DFT results

- Ga2AgTb (space group Pnma): hybrid DFT (HSE06) (remark: 4f levels left out) calculated bandgap 0.00 eV
- SnP2Se6 (space group R3): hybrid DFT (HSE06) calculated bandgap 1.35 eV
- Mo2Ga2C (space group P63/mmc): DFT (r2SCAN) calculated bandgap 0.00 eV [experimental value: band gap = 0 eV (metallic, no gap)]
- PbLiCl3 (space group Cmcm): hybrid DFT (HSE06) calculated bandgap 4.72 eV